First-principles data

Zirconium substituting for calcium (ZrCa) in Ca2PtAu in Fm-3m (site fraction 1/16) was studied in PET-OMat-S (machine-learned potential), where its substitution energy equals 0.03 eV.

Within MACE-MPA-0 (machine-learned potential), Ni2CuAl in R-3m is found to have a formation energy of -0.08 eV per atom. Experimentally, Ni2CuAl (alloy, Pm-3m) has a formation enthalpy of -155.6 kJ/mol (high-temperature direct reaction calorimetry).

Within LDA+SOC, CaMgRu2O6 in P312 (remark: not the ground state; doubtful: it includes the strain energy of another functional's geometry) is found to have an energy of mixing from CaRuO3 and MgRuO3 in the P6322 structure of 17.12 meV/atom.

Within r2SCAN+rVV10, Y2Cr2CSi2(1 0 0) in C2/m (12.8 Å thick layer) (remark: doubtful) is found to have a density of states within about 0.2 eV of the Fermi level of 0.390 states/eV per atom, a spin polarisation near the Fermi level of 23.39 % and a largest spin moment on one atom of 3.090 μB.

Within DFT (PBEsol), K4ZnP2 in R-3m is found to have a volume of 33.3 Å³ per atom. Measurements on it find a volume of 34.53 Å³/atom (diffraction).

BaRh2Si2(0 1 0) in P21/c (13.3 Å thick layer) was studied in BEEF-vdW, where its work function equals 3.68 eV.

A neutral gallium monovacancy (VGa) in AgGaGeSe4 in I-4 (56-atom supercell) was studied in r2SCAN+D3(BJ), where its calculated widest gap near the Fermi level equals 0.629 eV and its calculated gap between filled and empty levels equals 0.629 eV. In experiments on undoped Ag0.5Ga0.5Ge0.5Se2 (alloy, I-42d), the band gap is 1.86 eV.

A neutral copper interstitial (Cu_{i}) in ScPbIO6 in P312 (27-atom supercell) was studied in DFT (PBEsol), where its net spin moment of the cell equals 1 μB and its largest spin moment on one atom equals 0.343 μB.

Within PBEsol+DMFT, L21 ZrPd2In is found to have a largest lasting moment of a d shell in the paramagnet of 0.006 μB, a largest instantaneous moment of a d shell of 0.757 μB and a mass enhancement of the quasiparticles of 1.015.

A neutral N vacancy in Zr2ZnN in P63/mmc (32-atom cell) was studied in DFT (PBEsol), where its density of states within about 0.4 eV of the Fermi level equals 0.584 states/eV per atom.

Within DFT (PBEsol), gallium substituting for boron (GaB) in AlB2-type YbB2 (site fraction 1/36) is found to have a substitution energy of 1.20 eV.

Within r2SCAN meta-GGA, cobalt substituting for rhodium (CoRh) in LiZrRhSn in F-43m (site fraction 1/8) is found to have a lattice constant a of 6.421 Å, a mean distance from the doped site to its 8 nearest neighbours of 2.731 Å and a change in volume per atom of -0.965 %.

M-TbTaO4 was studied in MGGAC, where its magnetic moment equals 1.00 μB per atom.

A neutral barium monovacancy (VBa) in Ba2PI in R-3m (28-atom supercell) was studied in r2SCAN+D4, where its net spin moment of the cell equals 2 μB and its largest spin moment on one atom equals 0.474 μB.

V2ZnN(10-10) in P63/mmc (5.0 Å thick layer) was studied in DFT (PBEsol), where its work function equals 4.09 eV.

Within DFT (PBEsol), ordered Zn0.625Cd0.375S0.25Se0.5Te0.25 in Cm is found to have a calculated band gap of 0.38 eV.

MoPt3Ni3(0001) in P63/m (10.7 Å thick layer) was studied in EAM (force field), where its surface energy equals 2.20 J/m².

Within DFT (PBEsol), AgAu3Hg4S4 in P-1 is found to have a hole mass (harmonic mean over directions) of 0.233 m_e, a shear modulus (Hill average) of 5.32 GPa, a Young's modulus (Hill average) of 15.15 GPa, a highest zone-centre vibration of the computed cell of 344.6 cm⁻¹, a Poisson's ratio (Hill average) of 0.424 and a longitudinal speed of sound in a polycrystal of 2.056 km/s.

Within DFT (PBEsol), Mg2La3In4 in C2/m is found to have a lowest optical phonon at the zone centre (negative if imaginary) of 34.78 cm⁻¹.

Fe2HfSi2(0 1 0) in Pbcm (13.9 Å thick layer) was studied in optB86b-vdW, where its calculated band gap equals 0.00 eV.

Ni3Cu4(0 0 1) in C2/m (10.4 Å thick layer) was studied in DFT (PBEsol), where its work function equals 4.56 eV.

Within r2SCAN meta-GGA, a neutral mercury monovacancy (VHg) (site 1 of 3) in ordered Hg0.6Zn0.4Se in Cm (30-atom supercell) is found to have a mean outward shift of the defect site's first shell of neighbours of -0.255 Å and a largest shift of a host atom of 0.306 Å.

CaMgGa3 in I-4m2 was studied in DFT (PBEsol), where its volume equals 20.3 Å³ per atom.

A freestanding sheet of ordered In0.5Ga0.5Te in P-3m1 (2L) was studied in rVV10, where its cleavage energy equals 0.32 J/m².

Bismuth substituting for tellurium (BiTe) (site 3 of 4) in TiMo3Te8 in Pmm2 (site fraction 1/16) was studied in r2SCAN meta-GGA (remark: doubtful: it includes the strain energy of another functional's geometry), where its substitution energy equals 1.32 eV.

Within HSE06 hybrid DFT, LaHfSbO6(11-20) in P312 (8.1 Å thick layer) is found to have a calculated band gap of 4.22 eV.

Co2CuAl2(1 1 0) in I4/mmm (6.0 Å thick layer) was studied in DFT (PBEsol), where its density of states within about 0.2 eV of the Fermi level equals 0.869 states/eV per atom, its spin polarisation near the Fermi level equals -45.32 % and its largest spin moment on one atom equals 1.245 μB.

Within HSE06 hybrid DFT, the (110) surface of MgHf4Zn in P4/mmm (8.9 Å film) is found to have a calculated band gap of 0.00 eV.

The (110) surface of Li2SiO3 in Cmc21 (14.0 Å film) was studied in WC, where its ionization energy equals 5.74 eV.

A neutral palladium monovacancy (VPd) (next to 4 Nb and 8 Pd) in NbPd6Cu in P4/mmm (supercell size: 32 atoms, reference: pure elements) was studied in r2SCAN meta-GGA, where its formation energy equals 1.65 eV.

BaCuAs(1 1 0) in I41md (9.4 Å thick layer) was studied in DFT (PBEsol), where its surface energy equals 0.64 J/m².

Neutral zinc on the silicon site (ZnSi) in CaZn2AlSi in I-4m2 (supercell size: 25 atoms, reference: pure elements) was studied in HSE06 hybrid DFT (remark: doubtful: it includes the strain energy of another functional's geometry), where its formation energy equals -0.09 eV.